{"compound": "Nb3Al5", "space_group": "#123", "system": "germanium substituting for aluminum (next to 6 Al and 6 Nb), 1 out of 20", "method": "MS-PBEl", "mean density of states in a window of roughly ±0.4 eV centred on E_F [states/eV per atom]": 0.444}
{"compound": "ScAgGa", "space_group": "P-6m2", "method": "HSE06", "heat of formation [eV atom⁻¹]": -0.48}
{"compound": "LaBrI2", "space_group": "P21/m", "system": "(110) surface, 11.6 Å film", "method": "HSE06", "valence band maximum below the vacuum level [eV]": 7.02}
{"compound": "omega-phase Ti", "method": "EAM (force field)", "atomic volume [Å³ per atom]": 18.1, "measured": "Ti (P63/mmc): volume 17.64 Å³/atom (diffraction)"}
{"compound": "Pd2Ag2Al", "space_group": "#139", "system": "neutral palladium vacancy, calculated in a cell of 25 atoms", "method": "HSE06", "mean density of states in a window of roughly ±0.4 eV centred on E_F [states/eV per atom]": 0.231}
{"compound": "ordered Sc0.375Ga0.25Al0.375N", "space_group": "#156", "system": "neutral aluminum vacancy (site 3 of 3), calculated in a cell of 64 atoms", "method": "HISS", "calculated largest energy gap near the Fermi level [eV]": 1.625, "calculated HOMO-LUMO energy gap ΔE_HL [eV]": 0.965, "total spin magnetic moment of the cell [μB]": 3, "maximum spin magnetic moment on a single atom [μB]": 0.706}
{"compound": "Hf3Ti2Ge3", "space_group": "#193", "system": "neutral titanium vacancy, calculated in a cell of 32 atoms", "method": "r2SCAN", "average outward displacement of the defect's nearest neighbors [Å]": -0.024, "max. displacement of host atoms [Å]": 0.083}
{"compound": "AgInSTe", "space_group": "#9", "method": "MS1", "electron effective mass m* [m₀]": 0.08}
{"compound": "SrWO4", "space_group": "C2/c", "system": "Si substituting for W, 1 in 4", "method": "PBE0-1/3", "remark": "doubtful", "calculated largest energy gap near the Fermi level [eV]": 3.892}
{"compound": "Y5TiN6", "space_group": "#12", "method": "PBEsol", "θ_D from elastic constants [K]": 662.0}
{"compound": "ZnTe (100)", "space_group": "#59", "system": "8.6 Å thick film", "method": "PBEsol", "surface energy [J/m^2]": 0.29, "measured": "ZnTe (F-43m): surface energy 0.56 J/m² ((110) face, fracture energy, fracture experiments)"}
{"compound": "Mg7NiO8", "space_group": "#123", "method": "BLYP+U", "maximum spin magnetic moment on a single atom [μB]": 1.728}
{"compound": "Ni8CuAg5", "space_group": "#38", "method": "MACE-MPA-0 (machine-learned potential)", "shear modulus (VRH average) [GPa]": 52.70, "E_VRH [GPa]": 139.3, "frequency of the highest optical mode at Γ in the computed cell [1/cm]": 235.1, "ΔE_mix vs. I4/mmm Ni4Cu3 and I4/mmm Ni4Ag3 [meV atom⁻¹]": 21.47, "VRH Poisson's ratio": 0.322, "polycrystalline P-wave velocity [km/s]": 4.623}
{"compound": "SrSnS3", "space_group": "R-3", "system": "(11-20) surface, 10.2 Å film", "method": "MS0", "EA [eV]": 4.49}
{"compound": "Hg3Zn4Te7", "space_group": "Cm", "system": "Cd substituting for Zn (site 4 of 4), 1 in 12", "method": "r2SCAN", "lattice constant a [Å]": 7.745, "unit-cell edge length b [Å]": 4.471, "c-axis lattice parameter [Å]": 25.78, "average distance from the dopant site to its 4 nearest neighbors [Å]": 2.836, "change in average atomic volume [%]": 1.001}
{"compound": "RhGe4", "space_group": "P3121", "system": "(10-10) surface, 14.3 Å film", "method": "r2SCAN+rVV10", "mean density of states in a window of roughly ±0.2 eV centred on E_F [states/eV per atom]": 0.302}